DFT results

[GFN1-xTB (tight binding)] rocksalt PbSe, +2% [110] uniaxial strain: V/N = 26.1 Å3/atom; vs measured: unstrained PbSe (Fm-3m): volume 28.67 Å³/atom (298 K, diffraction)
[RPBE] sphalerite (ZnS), -0.8% [110] uniaxial strain: one-third of the trace of the high-frequency dielectric tensor = 5.763, n∞ (orientational average) = 2.401; vs measured: unstrained ZnS (F-43m): refractive index 2.26 (infrared ATR crystal); unstrained ZnS (cubic, F-43m): electronic permittivity 5.13